DFT results

TiRuGe [P-6m2, No. 187] by r²SCAN -> atomic volume 15.0 A^3/atom
TaNiGa [F-43m] by MS-PBEl (remark: doubtful: the gap is so narrow that the bands may be inverted) -> reciprocal of the direction-averaged inverse hole effective mass 0.176 mₑ
paraelectric barium aluminate, uniaxial strain ε = -0.75% along [1-100] by r²SCAN -> lowest zone-center optical phonon frequency (negative if imaginary) 63.73 cm⁻¹
Ti<sub>7</sub>Au [P4/mmm, No. 123] by GFN1-xTB (tight binding) -> lowest zone-center optical phonon frequency (negative if imaginary) 86.04 cm⁻¹
In<sub>4</sub>PAsSb<sub>2</sub> [R3m, No. 160], at a pressure of 2 GPa by r²SCAN -> cell parameter a 4.388 Å, lattice constant c 43.12 Å, density ρ 5.602 g/cm^3, mean NN distance 2.648 Å, shortest In–neighbor distance in the first coordination shell 2.545 Å, longest In bond length in the first coordination shell 2.802 Å
HfZrN<sub>2</sub>O [I4mm, No. 107] by BEEF-vdW (remark: doubtful) -> reciprocal of the direction-averaged inverse hole effective mass 0.616 mₑ
IrRhIn<sub>2</sub> [P4/mmm, No. 123] by vdW-DF3-opt1 -> electronic DOS in a window of about ±0.2 eV centered on the Fermi energy 0.444 states/eV per atom, average Fermi velocity 4.895 10⁵ m/s
PtAl<sub>4</sub>Si [P4/mmm, No. 123] by PBEsol -> bulk modulus B 109 GPa
Mn<sub>4</sub>GaC [I422, No. 97] by WC (remark: not the ground state; doubtful) -> electronic DOS in a window of about ±0.2 eV centered on the Fermi energy 1.022 states/eV per atom
Sn<sub>2</sub>GeSe<sub>3</sub> [P3m1, No. 156], ε<sub>biax</sub> = +0.8% in the (11-20) plane by PBEsol (remark: without LO-TO splitting) -> highest optical phonon frequency at Γ 171 cm⁻¹
NaCl-type barium selenide by r²SCAN -> atomic volume 36.7 A^3/atom [observed: volume = 35.94 Å³/atom (diffraction)]
TaVMoRu [P4mm] by mBEEF -> calculated band gap 0.00 eV
NbIr [P2/m, No. 10] by r²SCAN -> mean distance between the iridium site and the 12 closest atoms 2.822 Å
Al<sub>5</sub>P<sub>3</sub>O<sub>3</sub> [Pmm2, No. 25] by PBEsol -> atomic volume 17.8 A^3/atom
CdIn<sub>4</sub>Sb<sub>4</sub>Se [R3m, No. 160] by PBEsol -> atomic volume 33.4 A^3/atom
TiMnIrSn [F-43m, No. 216] by mBEEF -> E<sub>form</sub> -0.49 eV/atom
GaAlO<sub>2</sub> [R-3m, No. 166], uniaxial strain ε = +2.4% along [1-100] by PET-MAD-S 1.6 (machine-learned potential) -> lowest zone-center optical phonon frequency (negative if imaginary) 138.1 cm⁻¹
tellurium trioxide (TeO<sub>3</sub>) [Pnna, No. 52] by PET-OMAD-S (machine-learned potential) -> lattice thermal conductivity (κ<sub>xx</sub> + κ<sub>yy</sub> + κ<sub>zz</sub>)/3 at room temperature 11.33 W/(m·K), average κ<sub>L</sub> at room temperature (isotopically pure) 11.56 W/(m·K)
SrTiSb [I4/mmm] by r²SCAN (remark: doubtful: a missing or small moment may come from starting with too little spin, or none; without LO-TO splitting) -> highest optical phonon frequency at Γ 221 cm⁻¹
Ba<sub>2</sub>SrMg [F-43m, No. 216] by r²SCAN -> atomic volume 46.9 A^3/atom
M-type lutetium tantalate, ε<sub>biax</sub> = -1.6% in the (001) plane by PET-MAD-S 1.6 (machine-learned potential) -> elastic strain energy 5.332 meV per atom, average in-plane stress (tensile positive) -4.629 GPa
Zr<sub>2</sub>AgIn [P4/mmm, No. 123] by PBEsol (remark: without LO-TO splitting) -> highest optical phonon frequency at Γ 185 cm⁻¹
Cs<sub>5</sub>H<sub>3</sub>F<sub>2</sub> [C2/m, No. 12], ε<sub>biax</sub> = +1.2% in the (001) plane by PBEsol -> atomic volume 29.0 A^3/atom
Ta<sub>2</sub>V<sub>2</sub>Si<sub>4</sub>SbP<sub>3</sub> [I4mm, No. 107] by HISS -> electronic DOS in a window of about ±0.4 eV centered on the Fermi energy 0.142 states/eV per atom, mixing energy relative to TaVSi<sub>2</sub>Sb<sub>2</sub> and TaVSi<sub>2</sub>P<sub>2</sub> in the P4mm structure 93.67 meV per atom